crystal; symmetry; functional; atomic volume [Å³ per atom]; experiment
GaP; -; DFT-r2SCAN; 20.6; volume = 20.24 Å³/atom (diffraction)
Cd5S4Se; Imm2, No. 44; DFT-PBE; 26.9; -
C14 Laves phase Mg2Ba; -; DFT-PBEsol; 32.4; volume = 34.04 Å³/atom (293 K, diffraction)
TiCuAl4; Amm2; SevenNet-l3i5 (machine-learned potential); 15.2; -
TiHfO4; P2/c, No. 13; DFT-r2SCAN; 11.1; -
SrHCl; P4/nmm; PET-OMat-S (machine-learned potential); 20.0; volume = 19.55 Å³/atom (diffraction)
PbSiGe2; Pmn21, No. 31; DFT-PBE; 27.0; -
TiHfGeSi3; C2, No. 5; PET-OMat-S (machine-learned potential); 15.7; -